* InMgSb [R3m], -1.2% biaxial strain in the (0001) plane: DFT-HSE06 calculated energy gap 0.00 eV
* Ge₄Sn₂S₃Se₃ [No. 8]: DFT (LDA) (remark: doubtful: it includes the strain energy of another functional's geometry) heat of formation -0.34 eV/atom
* krypton [No. 229]: GW (G0W0@PBEsol) calculated Eg (direct) 11.51 eV; vs expt.: Kr (solid, Fm-3m): band gap 11.61 eV
* TaMoB [Cmcm]: PET-OMat-S (machine-learned potential) cell volume per atom 12.9 Å^3/atom
* Rb₂K₂MgP₂ [No. 166], at the lattice parameters of Rb₂K₂CdP₂: DFT-HSE06 calculated energy gap 1.08 eV
* trippkeite (copper(II) metaarsenite), biaxially strained by +0.75% in the (110) plane: r²SCAN+D3(BJ) calculated energy gap 1.57 eV
* MnPd5 [Amm2], -1.5% uniaxial strain along [100]: MACE-MPA-0 (machine-learned potential) cell volume per atom 15.4 Å^3/atom
* Au₂Co₂TeO₆ [No. 12]: DFT-r2SCAN theoretical density 8.004 g cm⁻³, nearest-neighbor distance averaged over all atoms 1.987 Å, cell length a 5.348 Å, unit-cell edge length b 9.277 Å
* MoNi₄Cu [No. 97]: PET-OMat-S (machine-learned potential) heat of formation 0.38 eV/atom
* Zr₂IrRh₃ [No. 166]: PBEsol+DMFT max. long-lived d moment (PM state) 0.057 μB, instantaneous d-shell moment (maximum over sites) 1.262 μB, quasiparticle mass enhancement 1.066
* SrAg2Pd [Cmcm]: DFT-r2SCAN theoretical density 7.713 g cm⁻³, nearest-neighbor distance averaged over all atoms 2.822 Å, cell length a 4.542 Å, unit-cell edge length b 10.31 Å, c-axis length 7.535 Å, mean distance between the silver site and the 6 closest atoms 2.925 Å
* Sn3SiO8 [I-42m], on the lattice of Zr3SiO8: vdW-DF2 calculated Eg (direct) 0.456 eV
* Sr6CTeCl6 [P4/mmm]: MS-B86bl calculated energy gap 0.00 eV
* Te₂SeSO₈ [No. 8], uniaxial [100] strain of -2.4%: DFT-PBEsol strain energy 2.660 meV per atom, axial stress under uniaxial loading (tensile positive) -2.046 GPa
* ordered Mg₀.₂Zn₀.₈S₀.₈Se₀.₂ [No. 44]: PBE0 calculated Eg (direct) 3.891 eV
* NbVPt₆ [No. 123]: MVS density of states within about 0.2 eV of the Fermi energy 0.879 states/eV per atom, spin polarization near the Fermi level 79.50 %, highest spin magnetic moment among all atomic sites 1.983 μB
* Zr₃TaIn₂C₂ [No. 156]: DFT-r2SCAN C33 240.1 GPa, C44 93.35 GPa, Poisson's ratio (Voigt–Reuss–Hill average) 0.231, speed of sound (longitudinal, polycrystalline) 5.525 km s⁻¹, transverse sound velocity vt of the polycrystalline aggregate 3.267 km s⁻¹, θD from the mean sound velocity 414.3 K
* CNb₂ [No. 164], at the lattice parameters of CV₂: DFT-r2SCAN nearest-neighbor distance averaged over all atoms 2.049 Å, mean distance between the niobium site and the 3 closest atoms 2.049 Å
* CaMgGe [No. 189]: DFT (LDA) lowest optical phonon frequency at Γ (imaginary shown as negative) 117.8 cm^-1, R at 589 nm 61.44 %, index of refraction at 589 nm 4.067, extinction coefficient at 589 nm 4.063, index of refraction at 193 nm 0.808, extinction coefficient at 193 nm 1.774
* Al₄B₃P₇ [No. 44]: DFT-PBEsol electron band mass 0.36 m_0
* Ti₂TaAlIr₄Pt₈ [No. 42], at the lattice parameters of Ti₂TaAlIr₄Co₈: DFT-r2SCAN density of states within about 0.4 eV of the Fermi energy 0.373 states/eV per atom
* Sc₂Ir₂Zn [No. 71]: SCAN calculated energy gap 0.00 eV
* Mg3Hg2Se5 [I-4m2], +0.75% biaxial strain in the (001) plane: DFT (LDA) electron band mass 0.09 m_0
* MoW3S8 [Imm2], -0.5% uniaxial strain along [100]: r²SCAN+D3(BJ) cell volume per atom 17.9 Å^3/atom
* HgSnSeTe [No. 186], under 1.5 GPa: N12-SX calculated Eg (direct) 0.746 eV, median optical transition energy E_med 3.396 eV
* Ag₂CdGeS₃Se [No. 8]: MACE-MPA-0 (machine-learned potential) modulus of rigidity (Hill average) 13.80 GPa, E_VRH 37.81 GPa, Poisson's ratio (Voigt–Reuss–Hill average) 0.370, speed of sound (longitudinal, polycrystalline) 3.718 km s⁻¹, transverse sound velocity vt of the polycrystalline aggregate 1.687 km s⁻¹, θD from the mean sound velocity 194.5 K
* Ag₂SnSTe₂ [No. 156]: MACE-MPA-0 (machine-learned potential) cell volume per atom 24.9 Å^3/atom
* GeTi₄S₇Se₃ [No. 156]: DFT-r2SCAN density of states within about 0.4 eV of the Fermi energy 0.215 states/eV per atom
* ZrNbCu2Sn4 [Cm]: DFT-HSE06 (remark: doubtful: it includes the strain energy of another functional's geometry) heat of formation -0.23 eV/atom
* 2H-zinc selenide, uniaxial [112̄0] strain of +1.5%: r²SCANh calculated energy gap 2.39 eV; vs expt.: unstrained ZnSe (P63mc): band gap 2.79 eV (single crystal, 295 K, photoconductivity maximum)
* Zn₆NAsBi₂ [No. 225]: DFT-r2SCAN cell length a 9.115 Å, theoretical density 7.886 g cm⁻³, nearest-neighbor distance averaged over all atoms 2.332 Å
* Mn₃Co₂PtNi₂ [No. 69]: DFT-PBEsol (remark: doubtful) theoretical density 10.83 g cm⁻³, nearest-neighbor distance averaged over all atoms 2.507 Å, cell length a 7.065 Å, unit-cell edge length b 7.116 Å, c-axis length 7.262 Å, mean distance between the manganese site and the 12 closest atoms 2.527 Å